First-principles data

Q: What does BLYP give for B2 AuZn?
A: The bulk modulus K is 84 GPa.
In experiments on AuZn (Pm-3m), the bulk modulus is 131.5 GPa (single crystal, from measured elastic constants).

Q: What does PBE give for ScBN₂ (space group #123) (at 6 GPa)?
A: The bulk modulus K is 225 GPa.